First-principles data

## Li5AgO2S (P4/mmm), ε_[100] = -1.5%, uniaxial
DFT-r2SCAN results
remark: doubtful
hole mass (harmonic mean over directions): 1.138 m_e

## Mg2ZnCl6 (C2/m)
PBE+D3(BJ) results
volume: 21.8 Å³/atom

## InBN2 (R3m), at 2.5 GPa
DFT-PBEsol results
electron effective mass: 0.18 m_e

## BaLaSi4 (P2/m)
DFT-PBEsol results
density: 4.735 g/cm³
mean distance to the nearest neighbour: 2.639 Å
lattice constant a: 4.688 Å
lattice constant b: 4.047 Å
lattice constant c: 7.183 Å
β of the conventional cell: 90.09 °

## Mo2ReS5Se (P3m1)
PBE+D3(BJ) results
volume: 17.6 Å³/atom

## LiAg3 (P6_3/mmc)
DFT-PBEsol results
volume: 16.0 Å³/atom

## Ga2PSb (P3m1)
DFT-PBE results
formation energy: -0.20 eV/atom

## Fe3Co3PtNi5 (Pm)
PET-OMat-S (machine-learned potential) results
remark: without LO-TO splitting
highest zone-center phonon: 267 cm-1

## Cs2Sn2Br3I3 (Pmmm), -1.5% biaxial strain in the (001) plane
DFT (LDA) results
remark: doubtful
energy relative to the unstrained cell: 3.772 meV/atom

## SnWO5 (Pmn21), -2.4% uniaxial strain along [001]
DFT-PBEsol results
longest distance from O to its first shell of neighbours: 2.057 Å
mean transverse strain: 0.663 %

## ScLuAl2O6 (P2_1/c), P = 12 GPa
DFT-r2SCAN results
lattice constant a: 7.645 Å
lattice constant b: 5.180 Å
lattice constant c: 5.227 Å
density: 5.975 g/cm³
mean distance to the nearest neighbour: 1.842 Å
shortest distance from Al to its first shell of neighbours: 1.718 Å

## Sn3S2Se4 (C2/m), biaxial ε_∥ = +1%, (100) plane
optB88-vdW results
computed smallest direct gap: 0.526 eV

## Nb7V (P2/m), ε_[010] = +2.4%, uniaxial
DFT-PBEsol results
lattice constant a: 2.789 Å
lattice constant b: 9.314 Å
lattice constant c: 5.331 Å
density: 8.567 g/cm³
mean distance to the nearest neighbour: 2.743 Å
shortest distance from Nb to its first shell of neighbours: 2.725 Å

## ZrTiV2N4 (P2/m)
MACE-MPA-0 (machine-learned potential) results
bulk modulus: 244 GPa

## TiZn2 (P6_3/mmc)
BLYP results
density of states within about 0.4 eV of the Fermi level: 0.762 states/eV per atom
spin polarisation near the Fermi level: -13.33 %
largest spin moment on one atom: 0.906 μB

## ZrSn3S7Te (R3m)
DFT-PBE results
volume: 25.8 Å³/atom

## trigonal Te (P3121), +1.5% biaxial strain in the (0001) plane
SevenNet-l3i5+D3(BJ) (machine-learned potential) results
remark: without LO-TO splitting
highest zone-center phonon: 101 cm-1
experiment: unstrained Te (trigonal, P3121): highest zone-centre phonon = 140 cm⁻¹ (300 K, Raman scattering)

## Zr3HfO8 (P4/mmm)
GW (G0W0@PBE) results
computed band gap: 4.78 eV

## Ti3NbO8 (P-4m2)
MACE-MPA-0 (machine-learned potential) results
volume: 10.5 Å³/atom

## Mg4ZrHfO8 (C2/m)
DFT-PBE results
electron effective mass: 1.20 m_e

## GaN (Fm-3m), on the lattice of ScN
DFT-PBE results
mean distance to the nearest neighbour: 2.255 Å
mean distance from the Ga site to its 6 nearest neighbours: 2.255 Å

## SnSi2CGe2 (P3m1), uniaxially strained by -3% along [0001], zero transverse strain
DFT-r2SCAN results
energy relative to the unstrained cell: 12.77 meV/atom
uniaxial stress, positive in tension: -7.009 GPa

## Sc2TlP3 (P-6m2)
DFT-r2SCAN results
computed band gap: 0.00 eV

## Ge2ZrTiO6 (R3m), +1.2% uniaxial strain along [0001]
DFT-PBEsol results
mean transverse strain: -0.239 %